Ti2Ge5C7 [R3m] ((0001) biaxial strain, ε = -2.4%) was studied in PBEsol (remark: doubtful), where its ε_s equals 16.5.
B2 RuAl [Pm-3m] (uniaxial [001] strain of -3.6%) was studied in r2SCAN, where its mean atomic volume equals 13.1 Å3/atom. Experiment gives unstrained RuAl (Pm-3m) a volume of 13.39 Å³/atom (diffraction).